Computed values

Q: What does DFT-PBEsol give for hexagonal-diamond Ge (P6_3/mmc)?
A: The atomic volume is 23.1 Å3/atom.
As measured, Ge (Fd-3m) has a volume of 22.64 Å³/atom (298 K, diffraction).

Q: What does DFT-PBE give for PbGeCO6 (P2) (at 5 GPa)?
A: The atomic volume is 13.2 Å3/atom.